DFT-PBE run on TaAlO4 [C2/m], +3% strain applied along the [010] axis finished: volume = 12.3 Å³/atom; vs measured: unstrained TaAlO4 (C2/m): volume 11.73 Å³/atom (diffraction)
DFT (r2SCAN) run on rock salt KBr [Fm-3m] finished: volume = 36.0 Å³/atom; vs measured: volume 35.69 Å³/atom (diffraction)
DFT-PBE run on Ni9Ca5P7 [P-6] finished: net magnetic moment = 0.00 μB/atom
SevenNet-l3i5 (machine-learned potential) run on Co2MoVSi2 [P-4m2] finished: elastic constant C44 = 46.86 GPa, Poisson's ratio (Hill average) = 0.386, longitudinal speed of sound in a polycrystal = 6.306 km/s, transverse speed of sound in a polycrystal = 2.722 km/s, elastic Debye temperature = 381.6 K
hybrid DFT (HSE06) run on EuGeN2 [P3m1] finished: net magnetic moment = 1.65 μB/atom
DFT-PBE run on ordered Mg0.6Zn0.4S [Immm] finished: volume = 17.6 Å³/atom
r2SCAN+rVV10 run on ScGa2BN4 [P3m1] finished: volume = 9.9 Å³/atom
DFT-PBE run on Ti2HfGeO8 [Pmmm] finished: formation energy = -2.77 eV/atom
rigid-ion Morse (force field) run on MgGeO3 [C2/m], +1% biaxial strain in the (001) plane finished: energy relative to the unstrained cell = 1.752 meV/atom, mean in-plane stress, positive in tension = 2.525 GPa
MACE-MPA-0 (machine-learned potential) run on InGa4ScN6 [P3m1] (remark: without LO-TO splitting) finished: highest zone-center phonon frequency = 664 cm-1
DFT-PBE run on rutile HfO2 (remark: doubtful: it includes the strain energy of another functional's geometry) finished: formation energy = -3.60 eV/atom; vs measured: HfO2 (monoclinic, P21/c): formation enthalpy -1144.7 kJ/mol (298 K)
DFT-PBEsol run on NbWSi4 [P21/m], +2.4% biaxial strain in the (001) plane finished: longest distance from W to its first shell of neighbours = 2.718 Å, strain normal to the (001) plane = -0.637 %